First-principles data

Compound	Space group	Functional	Remark	Volume per atom [Å³/atom]	measured
LaYCo$_2$O$_6$	R32	DFT (LDA)	-	10.1	-
Be$_3$LaYAs$_4$	P$\bar{6}$m2	DFT-PBE	-	23.2	-
α-NaH2N	Fddd	PET-OMAD-S (machine-learned potential)	-	11.4	volume 11.79 Å³/atom (diffraction)
GeSn2N4	P21/m	DFT-PBEsol	-	15.1	-
Pb$_2$SnGeS$_4$	Pm	rev-vdW-DF2	-	24.3	-
matlockite-type calcium hydride bromide	-	PBE+D3(BJ)	-	19.0	volume 19.62 Å³/atom (diffraction)
NiFe	P2/m	DFT-PBE	-	11.3	NiFe (P4/mmm): volume 11.49 Å³/atom (diffraction)
W$_2$SeTe$_3$	Pm	optB88-vdW	-	26.4	-
CoNiAl	P3m1	MACE-MPA-0 (machine-learned potential)	-	11.9	-
H$_4$FeO$_2$Cl$_2$	C2/m	PBEsol+U	doubtful: it relaxed to a cell whose proportions differ from the given one's by over 8%	11.5	volume 12.57 Å³/atom (diffraction)
SnMoS$_2$Se$_2$	Pm	PBE+D3(BJ)	-	21.0	-
Na$_3$AgO	Pm$\bar{3}$m	BLYP+D3(BJ)	-	18.0	-
beta-mercuric sulfide	-	Stillinger-Weber (force field)	-	25.1	volume 25.05 Å³/atom (diffraction)
c-boron arsenide	-	DFT-r2SCAN	-	13.7	volume 13.63 Å³/atom (diffraction)
AgTlI$_2$	I4/mcm	DFT-PBEsol	-	31.9	volume 33.30 Å³/atom (diffraction)
Ag$_2$AlF$_5$	P4/mmm	DFT-PBE	-	14.8	-